* BaB$_6$ [Pm$\bar{3}$m]: DFT-r2SCAN elastic modulus C$_{11}$ 395 GPa, elastic modulus C$_{12}$ 26.8 GPa, elastic modulus C$_{13}$ 26.8 GPa, elastic modulus C$_{33}$ 395 GPa
* SnNb$_2$O$_6$ [C2/c]: DFT-PBE cell length a 17.352 Å, b-axis length 4.923 Å, c-axis lattice parameter 5.672 Å; vs lab value: SnNb2O6 (C2/c): a = 17.12 Å (film, 20 nm, X-ray diffraction, on the paper's own axes)
* cotunnite (PbCl$_2$): optB88-vdW average volume per atom 26.5 A^3/atom; vs lab value: volume = 25.91 Å³/atom (diffraction)
* rock-salt CsF [Fm$\bar{3}$m]: BLYP E$_f$ -2.71 eV per atom; vs lab value: formation enthalpy = -131.67 kcal/mol (298 K)